## Si3Ge5 in P-43m
GFN1-xTB (tight binding) results
shear modulus (Hill average): 37.61 GPa
Young's modulus (Hill average): 96.47 GPa
energy of mixing from Si and Ge in the Fd-3m structure: -46.25 meV/atom
Poisson's ratio (Hill average): 0.282
Vickers hardness (empirical estimate): 5.679 GPa
longitudinal speed of sound in a polycrystal: 5.595 km/s

## Mg3 Sn1, (0001)-oriented film, approximately 10 Å thick, with In on the outermost Mg sites
DFT-LDA results
mean distance to the nearest neighbour: 3.049 Å
height between the outermost atoms: 8.017 Å
distance from a replaced site to the nearest atom of the rest of the film: 3.099 Å

## orthorhombic Mo1 Ti1 in Cmmm, (010) surface plane, film thickness 11.7 Å
r²SCAN results
work function: 4.7 eV

## orthorhombic Ni1 Pd1 Si2 in Pmm2
GGA-PBEsol results
lowest optical phonon at the zone centre (negative if imaginary): 151.7 cm⁻¹

## CrSi2-type TaGe2
GGA-PBEsol results
volume: 16 Å³/atom
experiment: volume 15.79 Å³/atom (diffraction)

## tetragonal K1 Ni2 Se2 in I4/mmm, (100) surface plane, film thickness 5.8 Å
DFT-LDA results
density of states within about 0.2 eV of the Fermi level: 1.198 states/eV per atom

## monoclinic Bi2 In1 S6 Sb1 in Cm, two-dimensional crystal, 2-layer slab
HSE06@PBE results
calculated smallest direct gap: 1.633 eV

## tetragonal C3 Si1 in P-4m2, neutral silicon antisite on the carbon site (next to 2 C and 2 Si), +1% biaxial (001) strain, 32-atom supercell, Si-rich conditions
SevenNet-0 (machine-learned potential) results
defect formation energy: 1.6 eV

## tetragonal O2 Zr1 in P42/nmc, (100) surface plane, film thickness 9.1 Å
PW91 results
electron affinity: 2.3 eV
experiment: O2 Zr1 (phase not stated): electron affinity 2.07 eV

## D022 ZrAl3 in I4/mmm, Ga substituting for Al (site 2 of 2), 1 in 27
GGA-PBE results
lattice constant a: 3.958 Å
lattice constant c: 9.022 Å
mean distance from the doped site to its 12 nearest neighbours: 2.938 Å
change in volume per atom: -0.090 %

## monoclinic C1 N2 Nb4 Ta2 in C2
GGA-PBE results
volume: 14 Å³/atom

## CsCl-type LiPd
GGA-PBEsol results
volume: 13 Å³/atom
experiment: volume 13.19 Å³/atom (diffraction)

## orthorhombic N3 Nb1 Ta2 in Amm2, (010) surface plane, film thickness 5.9 Å
GGA-PBEsol results
mean distance to the nearest neighbour: 2.103 Å
distance between the film's outermost nuclei: 4.233 Å
shortest distance between two atoms: 2.035 Å

## monoclinic Ba2 La1 Nb1 O6 in C2/m
GGA-PBE results
volume: 17 Å³/atom
experiment: volume 16.10 Å³/atom (diffraction)

## tetragonal Ge1 Sb2 Sn1 in I-42d
DFT-LDA results
density of states within about 0.2 eV of the Fermi level: 0.522 states/eV per atom

## trigonal As1 Ga2 In1 Sb2 in P3m1, (11-20) surface plane, film thickness 6.5 Å
GGA-PBEsol results
surface energy: 0.5 J/m2

## FeRu in P4/mmm, (110) surface, 3.6 Å film
RPBE results
remark: doubtful
density of states within about 0.2 eV of the Fermi level: 2.204 states/eV per atom

## orthorhombic Sb2 Te3 in Pnma, two-dimensional crystal, 2-layer slab
HSE06@PBE results
calculated band gap: 0.8 eV
experiment: Sb2 Te3 (phase not stated): band gap 0.3 eV (approximate value, p-type)

## trigonal Al3 As1 P2 in P3m1, antimony substitutional on arsenic, sublattice concentration 1/4
GGA-PBEsol results
remark: doubtful: it includes the strain energy of another functional's geometry
substitution energy: 1.1 eV

## cubic Mg3 Sc1 in Pm-3m, lead substitutional on magnesium, sublattice concentration 1/24
PET-OMAD-S (machine-learned potential) results
substitution energy: -1.0 eV

## GaSbP6 in R3m, (11-20) surface, 10.9 Å film
r²SCAN results
remark: doubtful: it includes the strain energy of another functional's geometry
surface energy: 0.4 J/m2

## inverse Heusler Mn2CoAl
GGA-PBEsol results
remark: doubtful
net moment: 0.5 μB/atom
experiment: saturation moment per atom 0.5 μB (polycrystal, 5 K, SQUID magnetometry)

## tetragonal La1 Te1 in I4/mmm
GGA-PBE results
volume: 34 Å³/atom
experiment: La1 Te1 (Fm-3m): volume 33.22 Å³/atom (diffraction)

## rhombohedral Al3 As2 Ga1 N2 in R3m, neutral arsenic antisite on the aluminum site (site 3 of 3), cell size N_atoms = 32
GGA-PBEsol results
mean outward shift of the defect site's first shell of neighbours: 0.252 Å
largest shift of a host atom: 0.253 Å